DFT results

Crystal & Space group & Case & Method & Remark & Result & experimental value \\
\hline
SnZn$_{2}$SiO$_{6}$ & R3 & - & rigid-ion Morse (force field) & - & C44 41.53 GPa; polycrystalline Poisson's ratio ν (Hill average) 0.313 & - \\
RuFe & Pm$\bar{3}$m & - & PBEsol & not the ground state & C44 175.2 GPa; maximum local spin moment 2.360 Bohr magnetons; isotropic aggregate V$_{S}$ 3.186 km/s; θ$_{D}$ from elastic constants 459.0 K & - \\
Ta$_{2}$B & P$\bar{3}$m1 & - & MACE-MPA-0 (machine-learned potential) & - & C44 69.23 GPa; polycrystalline Poisson's ratio ν (Hill average) 0.375; speed of sound (longitudinal, polycrystalline) 5.156 km/s; isotropic aggregate V$_{S}$ 2.306 km/s; θ$_{D}$ from elastic constants 317.0 K & Ta2B (I4/mcm): Debye temperature = 328 K (calorimetric, traces of γ-TaB, low-temperature specific heat) \\
Ge$_{3}$S$_{2}$Se & P$\bar{3}$m1 & - & r2SCAN & - & C44 69.10 GPa; polycrystalline Poisson's ratio ν (Hill average) 0.192; speed of sound (longitudinal, polycrystalline) 5.244 km/s; isotropic aggregate V$_{S}$ 3.239 km/s; θ$_{D}$ from elastic constants 388.8 K & - \\
RuMo & P4/mmm & - & PET-OMat-S (machine-learned potential) & - & C44 136.3 GPa; polycrystalline Poisson's ratio ν (Hill average) 0.326; speed of sound (longitudinal, polycrystalline) 6.004 km/s; isotropic aggregate V$_{S}$ 3.054 km/s; θ$_{D}$ from elastic constants 414.9 K & - \\
InGa2AsSb2 & I-4m2 & on the lattice of InGa2PSb2 & PET-MAD-S 1.6 (machine-learned potential) & - & C44 35.46 GPa; polycrystalline Poisson's ratio ν (Hill average) 0.296; speed of sound (longitudinal, polycrystalline) 4.089 km/s; isotropic aggregate V$_{S}$ 2.200 km/s; θ$_{D}$ from elastic constants 241.8 K & - \\
Pd & Fm-3m & - & AM05 & - & C44 81.99 GPa & C44 = 71.73 GPa (single crystal, 300 K) \\
gamma′-AlPt$_{3}$ & - & - & PBEsol & - & C44 130.8 GPa; polycrystalline Poisson's ratio ν (Hill average) 0.314; speed of sound (longitudinal, polycrystalline) 4.772 km/s; isotropic aggregate V$_{S}$ 2.483 km/s; θ$_{D}$ from elastic constants 339.0 K & - \\
Cu & Fm-3m & - & PBE & - & C44 79.18 GPa; polycrystalline Poisson's ratio ν (Hill average) 0.338; speed of sound (longitudinal, polycrystalline) 4.870 km/s; isotropic aggregate V$_{S}$ 2.409 km/s; θ$_{D}$ from elastic constants 352.1 K & C44 = 75.4 GPa (single crystal, 298 K, adiabatic), Poisson's ratio = 0.35 (fcc), longitudinal speed of sound = 4759 m/s (fcc, bulk waves), transverse speed of sound = 2300 m/s, or 2.3 km/s (298 K), Debye temperature = 315 K (3-layer polytype, calorimetric, Debye curve matched to heat capacity at half of 3R) \\
PbHfSr$_{2}$O$_{6}$ & Fm$\bar{3}$m & - & PBE & - & C44 54.50 GPa; polycrystalline Poisson's ratio ν (Hill average) 0.285; speed of sound (longitudinal, polycrystalline) 5.542 km/s; isotropic aggregate V$_{S}$ 3.038 km/s; θ$_{D}$ from elastic constants 409.6 K & - \\
HgPbBi2 & P3m1 & - & PET-MAD-S 1.6 (machine-learned potential) & - & C44 3.27 GPa; polycrystalline Poisson's ratio ν (Hill average) 0.409; speed of sound (longitudinal, polycrystalline) 2.243 km/s; isotropic aggregate V$_{S}$ 0.879 km/s; θ$_{D}$ from elastic constants 86.80 K & - \\
alpha-Cr & - & - & PBEsol & - & C44 115.9 GPa & C44 = 100.8 GPa (single crystal, 300 K) \\